First-principles data

* tetragonal CrB (I41/amd, No. 141): DFT-PBE electronic DOS in a window of about ±0.2 eV centered on the Fermi energy 0.545 states/eV per atom
* wurtzite CdS, uniaxial strain ∥ [11-20]: +1%: DFT-PBEsol strain energy per atom 0.341 meV per atom, uniaxial normal stress (compression negative) 0.496 GPa
* PbZnS2 (P3m1): PBE+U electron effective mass 0.47 m_e
* orthorhombic Ni1 Ru11 (Pmm2, No. 25): SevenNet-l3i5 (machine-learned potential) softest optical mode frequency at q = 0 (negative if unstable) 59.61 cm^-1
* rhombohedral Sb2 V3 (R-3m, No. 166), +2% biaxial strain parallel to (0001): DFT (r2SCAN) lattice constant a 5.601 Å, c 20.24 Å, calculated density 7.181 g cm⁻³, mean nearest-neighbour distance 2.670 Å, minimum first-shell distance around V 2.600 Å, longest V–neighbour distance in the first coordination sphere 3.001 Å; vs expt.: unstrained Sb2 V3 (Fe3Sn2 type, R-3m): density 7.27 g/cm³ (X-ray density, X-ray diffraction); unstrained Sb2 V3 (R-3m): a = 5.544, c = 20.353 Å (295 K, powder XRD)
* Pb2SSe (P4/mmm): DFT-PBEsol V/N 27.0 A^3/atom
* HfGeO4 (I41/a): DFT-PBEsol calculated energy band gap 4.21 eV
* trigonal Al1 In1 P2 (P3m1, No. 156): DFT-PBE (remark: doubtful: it includes the strain energy of another functional's geometry) formation enthalpy -0.20 eV/atom